Simulation summary

compound & symmetry & case & experiment & functional & remark & result \\
\hline
Mg$_{7}$InSn$_{2}$ & I4/mmm, no. 139 & - & - & DFT-PBEsol & - & density of electronic states g(E) within roughly 0.4 eV on either side of the Fermi level 0.279 states/eV per atom \\
Hf$_{3}$VFe$_{8}$ & R3m, no. 160 & neutral vanadium-on-Hf antisite defect (next to 12 Fe, 1 Hf and 3 V), 36 atoms/cell & - & DFT-PBEsol & doubtful & density of electronic states g(E) within roughly 0.4 eV on either side of the Fermi level 1.110 states/eV per atom; spin polarization near the Fermi level -13.65 %; total spin magnetic moment of the cell 30.76 μ_B; largest on-site spin moment 1.774 μ_B \\
Sc$_{8}$FeCu$_{2}$ & C2/m, no. 12 & (110) face, 8.9 Å thick & - & DFT (r2SCAN) & - & mean nearest-neighbour (NN) spacing 2.545 angstrom; extent of the slab's atomic coordinates along the surface normal 8.345 angstrom; closest atom–atom distance 2.310 angstrom \\
ordered Hf$_{2}$CSi$_{0.5}$Ge$_{0.5}$ & P$\bar{6}$m2, no. 187 & neutral Si-site vacancy, 32-site supercell, all Δμ = 0 relative to the elemental phases & - & DFT-PBEsol & doubtful & energy of formation 2.41 eV \\
ScHfTe4 & P2/m & sheet, 3 layers & - & rVV10 & - & cleavage energy 0.48 J/m2 \\
La$_{6}$GeTe$_{5}$ & C2/m, no. 12 & (010) face, 20.2 Å thick & - & HSE03 & - & density of electronic states g(E) within roughly 0.2 eV on either side of the Fermi level 0.491 states/eV per atom \\
Pd$_{3}$Te$_{2}$ & Cmcm, no. 63 & (110) face, 3.7 Å thick & - & hybrid DFT (HSE06) & - & calculated energy band gap 0.00 eV \\
MoAl5 & P6322 & - & - & AM05 & - & density of electronic states g(E) within roughly 0.4 eV on either side of the Fermi level 0.203 states/eV per atom \\
VNiGe & P2$_{1}$/m, no. 11 & (010) face, 6.1 Å thick & - & HSEsol+SOC & - & calculated energy band gap 0.00 eV \\
In3Al3P4As2 & P3m1 & N substituting for P (site 4 of 4), 1 in 12 & - & DFT-PBEsol & - & energy of substitution 0.31 eV \\
scheelite-type USiO$_{4}$ & - & - & USiO4 (I41/amd): formation enthalpy -1970 kJ/mol (powder, 298 K, oxide melt solution calorimetry) & DFT (r2SCAN) & doubtful: it includes the strain energy of another functional's geometry & formation energy per atom -3.33 eV/atom \\
Pd5Ag4Zn & P4/mmm & - & - & r2SCAN+D3(BJ)-ATM & - & density of electronic states g(E) within roughly 0.2 eV on either side of the Fermi level 0.335 states/eV per atom \\
FePd2Ni6 & C2/m & (100) surface, 10.2 Å film & - & MS-PBEl & - & density of electronic states g(E) within roughly 0.2 eV on either side of the Fermi level 0.870 states/eV per atom; spin polarization near the Fermi level -62.29 %; largest on-site spin moment 3.150 μ_B \\
GaSI & Pmn21 & neutral I vacancy, 36-atom cell, from the pure elements & - & vdW-DF2 & doubtful: it includes the strain energy of another functional's geometry & energy of formation 0.69 eV \\
Nb$_{3}$PdS$_{6}$ & R$\bar{3}$, no. 148 & (11$\bar{2}$0) face, 11.6 Å thick & - & DFT (r2SCAN) & - & γ$_{surf}$ 0.40 J/m2 \\
A15 Fe & - & (001) face, 9.4 Å thick & Fe (Im-3m): work function 4.67 eV ((001) face) & DFT (r2SCAN) & - & work function 3.77 eV \\
La$_{2}$BiO$_{2}$ & I4/mmm, no. 139 & - & - & HSE12s & - & density of electronic states g(E) within roughly 0.4 eV on either side of the Fermi level 0.136 states/eV per atom \\
TaIr & Pmma & Bi substituting for Ir (site 2 of 2), 1 in 12 & - & r2SCAN+SOC & doubtful: it includes the strain energy of another functional's geometry & energy of substitution 3.57 eV \\
MgSc$_{5}$Se$_{6}$ & C2/m, no. 12 & (010) face, 17.2 Å thick & - & PET-OMat-S (machine-learned potential) & - & γ$_{surf}$ 0.72 J/m2 \\
Ti$_{3}$Pt$_{2}$NiAl$_{3}$ & P$\bar{6}$2m, no. 189 & - & - & PET-OMat-S (machine-learned potential) & - & formation energy per atom -0.80 eV/atom \\
BaP2O4H4 & Ccce & N substituting for O, 1 in 16 & - & r2SCAN+D3(BJ) & - & energy of substitution 5.29 eV \\
Mn$_{4}$CuS$_{8}$ & F$\bar{4}$3m, no. 216 & (001) face, 9.2 Å thick & - & DFT-PBEsol & not the ground state; doubtful & net spin moment 0.23 Bohr magnetons per atom \\
Sn2PtS5Se & Cm & - & - & rVV10 & - & formation energy per atom -0.48 eV/atom \\
Hf3Ta2NbC6 & P-1 & B substituting for C (next to 3 Hf, 2 Nb and 1 Ta), 1 in 12 & - & r2SCAN+SOC & - & density of electronic states g(E) within roughly 0.4 eV on either side of the Fermi level 0.258 states/eV per atom \\
Na$_{3}$Ca$_{3}$AlP$_{4}$ & P6$_{3}$mc, no. 186 & - & - & DFT-PBEsol & - & calculated widest DOS gap near the Fermi level E$_{F}$ 1.110 eV; calculated HOMO-LUMO gap 1.110 eV \\
ordered Ga$_{0.6}$Al$_{0.4}$P$_{0.4}$Sb$_{0.6}$ & R3m, no. 160 & (11$\bar{2}$0) face, 8.3 Å thick & - & DFT-PBEsol & - & γ$_{surf}$ 0.56 J/m2 \\
V$_{8}$W & I4/mmm, no. 139 & Mn atom occupying a vanadium lattice site (14-fold site), 1 out of 24 & - & MACE-MPA-0 (machine-learned potential) & - & energy of substitution -0.68 eV \\
RuRhCoAl$_{3}$ & P3m1, no. 156 & (11$\bar{2}$0) face, 8.3 Å thick & - & hybrid DFT (HSE06) & - & calculated energy band gap 0.00 eV \\
Co$_{3}$NiSe$_{7}$S & Cm, no. 8 & - & - & hybrid DFT (HSE06) & - & density of electronic states g(E) within roughly 0.4 eV on either side of the Fermi level 0.322 states/eV per atom \\
YSc2S3 & P-3m1 & neutral Y vacancy, 24-atom cell, from the pure elements & - & hybrid DFT (HSE06) & doubtful: it includes the strain energy of another functional's geometry & energy of formation 0.75 eV \\
AgInGa$_{4}$Te$_{8}$ & C2, no. 5 & As atom occupying a Te lattice site (site 1 of 4), with 12.5% arsenic & - & DFT-PBEsol & - & calculated widest DOS gap near the Fermi level E$_{F}$ 0.436 eV; calculated HOMO-LUMO gap 0.000 eV \\
V2CuAl & P4/mmm & Ni substituting for Cu, 1 in 8 & - & DFT (r2SCAN) & - & density of electronic states g(E) within roughly 0.4 eV on either side of the Fermi level 0.828 states/eV per atom \\